DFT results

At the SevenNet-0 (machine-learned potential) level, Fe2Co3Pt (space group P4mm) (remark: doubtful: it relaxed to a cell whose proportions differ from the given one's by over 8%; without LO-TO splitting) shows a top zone-centre optical mode of 325 cm-1.

At the SevenNet-0 (machine-learned potential) level, Bi4Al3GaO12 (space group P-1) (on the lattice of Y4Al3GaO12) (remark: without LO-TO splitting) shows a top zone-centre optical mode of 733 cm-1.

According to HSE06, NbSi2 (space group Cmcm) (remark: without LO-TO splitting) has a top zone-centre optical mode of 446 cm-1.

At the PBEsol level, ZrTiSi2 (space group Pmn21) (remark: without LO-TO splitting) shows a top zone-centre optical mode of 433 cm-1.

In the lab, HgTe (zinc blende, F-43m) shows a highest zone-centre phonon of 116 cm⁻¹ (film, 1.5 K, resonant Raman scattering). According to r²SCAN, HgTe (space group P3221) (strained +3.6% in shear between [11-20] and [0001]) (remark: without LO-TO splitting) has a top zone-centre optical mode of 180 cm-1.

According to PBEsol, Cu2ZnCdV2O8 (space group C2/m) (remark: without LO-TO splitting) has a top zone-centre optical mode of 821 cm-1.

According to HSE06+D3, AuAsS2 (space group Pm) (constrained to the AuPS2 lattice) (remark: without LO-TO splitting) has a top zone-centre optical mode of 461 cm-1.

According to PBEsol, YSH (space group P63/mmc) (remark: without LO-TO splitting) has a top zone-centre optical mode of 1224 cm-1.

Experiment gives unstrained TiO2 (rutile, P42/mnm) a highest zone-centre phonon of 826 cm⁻¹ (Raman). At the r²SCAN level, brookite TiO2 (space group Pbca) (strained +4.5% in shear between [100] and [001]) (remark: without LO-TO splitting) shows a top zone-centre optical mode of 863 cm-1.

Experimentally, GeTe (R3m) has a highest zone-centre phonon of 140 cm⁻¹ (rhombohedral, A1 mode, Raman). According to AM05, rhombohedral GeTe (remark: without LO-TO splitting) has a top zone-centre optical mode of 123 cm-1.

At the MACE-MPA-0 (machine-learned potential) level, Ti3W2Zn (space group Cmmm) (remark: without LO-TO splitting) shows a top zone-centre optical mode of 191 cm-1.

At the PBEsol level, Pt3Al (space group Pm-3m) (-0.75% uniaxial strain along [111]) (remark: without LO-TO splitting) shows a top zone-centre optical mode of 227 cm-1.